Calculated properties

Calculations on TiNbO4 in I-4m2 with GGA-PBEsol yield a magnetic moment of 0.10 μB per atom.

Calculations on BaSrTi₂O₆ (barium strontium titanium oxide) in #123 with DFT-LDA (remark: doubtful) yield a hole mass (harmonic mean over directions) of 1.129 m_e.

Calculations on HfZrW₂Mo₂ intermetallic in #44 (under biaxial strain of +1.5% in the (001) plane) with GGA-PBEsol yield a lattice constant a of 5.384 Å, a lattice constant b of 5.434 Å, a lattice constant c of 7.413 Å, a density of 12.70 g/cm³, a mean distance to the nearest neighbour of 2.804 Å and a shortest distance from Zr to its first shell of neighbours of 3.088 Å.

With r²SCAN, we obtain for GeSi₂N₄ in #160 (at 8 GPa) an electron effective mass of 0.36 electron masses.

With HSE06@PBE, we obtain for Al₄TeSe₂S in #156 (in the unit cell of Ga₄TeSe₂S) a calculated smallest direct gap of 1.986 eV.

With GFN1-xTB (tight binding), we obtain for Al₄NPAs₂ in #160 a bulk modulus of 73 GPa.

Calculations on vacancy-ordered double perovskite Rb2SeBr6 in Fm-3m with GGA-PBE yield a bulk modulus of 9 GPa.

Calculations on NbP in P63/mmc (started as wurtzite) with GGA-PBEsol yield a bulk modulus of 147 GPa. As measured, NbP (I41md) has a bulk modulus of 207 GPa (synchrotron XRD in a diamond anvil cell).

Calculations on Heusler YAu₂In in #225 with MACE-MPA-0 (machine-learned potential) yield a volume of 21.6 Å³ per atom. Experiment gives YAu2In (Fm-3m) a volume of 20.58 Å³/atom (diffraction).

Calculations on Y₃BiMn₄O₁₄ (yttrium bismuth manganese oxide) in #166 with PBE+U yield a formation energy of -2.61 eV per atom.

Calculations on HfTiVN3 in P-3m1 (P-3m1 order with 0% unlike pairs) with GGA-PBE (remark: doubtful: it includes the strain energy of another functional's geometry) yield a formation energy of -1.64 eV per atom.

With PET-MAD-S 1.6 (machine-learned potential), we obtain for rock-salt InSb in Fm-3m a volume of 28.1 Å³ per atom. Experimentally, InSb (F-43m) has a volume of 34.12 Å³/atom (diffraction).

Calculations on NaLaZr2O6 in P4/mmm (at 12 GPa) with MACE-MPA-0 (machine-learned potential) yield a volume of 13.5 Å³ per atom.

Calculations on AgAlTe2 in I-42d (+3% uniaxial strain along [100]) with PET-OMAD-S (machine-learned potential) yield an energy relative to the unstrained cell of 2.465 meV/atom and a uniaxial stress, positive in tension of 0.892 GPa.

With GGA-PBEsol, we obtain for hexagonal GaP (uniaxial [0001] strain of -1.6%) (remark: doubtful) a mean electronic relative permittivity of 10.32. In experiments on unstrained GaP (zincblende, F-43m), the electronic permittivity is 9.11 (300 K, derived from refractive index data).

Calculations on Fe₄Co₃Ni intermetallic in #123 (ordered, space group P4/mmm, 33% unlike pairs) with EAM (force field) yield an energy relative to the Im-3m order of 0.129 meV/atom.

With r²SCAN, we obtain for Fe4RhCo3 in P4/mmm (at 9 GPa) a volume of 11.5 Å³ per atom.

With rev-vdW-DF2, we obtain for In2SbF in P-6m2 a lattice constant a of 3.312 Å, a lattice constant c of 20.86 Å, a density of 6.208 g/cm³, a mean distance to the nearest neighbour of 2.851 Å, a shortest distance from In to its first shell of neighbours of 2.409 Å and a longest distance from In to its first shell of neighbours of 3.328 Å.

With PBE+U, we obtain for CuCrVO₄ (copper chromium vanadium oxide) in #74 a volume of 12.4 Å³ per atom.

With GGA-PBE, we obtain for Hf₂TiVSe₈ (hafnium titanium vanadium selenide) in #6 a mean distance from the Se site to its first shell of neighbours of 2.568 Å.

Calculations on h-BN-type MgO (under biaxial strain of -1.6% in the (11-20) plane) with rigid-ion Morse (force field) yield an energy relative to the unstrained cell of 2.519 meV/atom and a mean in-plane stress, positive in tension of -2.218 GPa.

With SevenNet-l3i5 (machine-learned potential), we obtain for Pb₂ZrHfO₆ (lead zirconium hafnium oxide) in #38 a lowest optical phonon at the zone centre (negative if imaginary) of -62.81 cm⁻¹.

Calculations on GeScInTe4 in R3m with PW91 yield a density of states within about 0.2 eV of the Fermi level of 0.345 states/eV per atom.

Calculations on Gd₂Sn₂O₇ (gadolinium tin oxide) in #227 (under biaxial strain of -1.5% in the (001) plane) with rigid-ion Morse (force field) yield an energy relative to the unstrained cell of 6.093 meV/atom and a mean in-plane stress, positive in tension of -4.973 GPa.